formula, symmetry, theory, length of lattice vector a [Å], unit-cell edge length c [Å], crystal density [g/cc], avg. NN distance rNN [Å], minimum first-shell distance around S [Å], d_max from S to its first coordination shell [Å], experiment
ScCuS2, "P3m1, trigonal", DFT-PBEsol, 3.702, 5.917, 4.081, 2.324, 2.246, 2.527, "a = 3.733, c = 6.098 Å (diffraction)"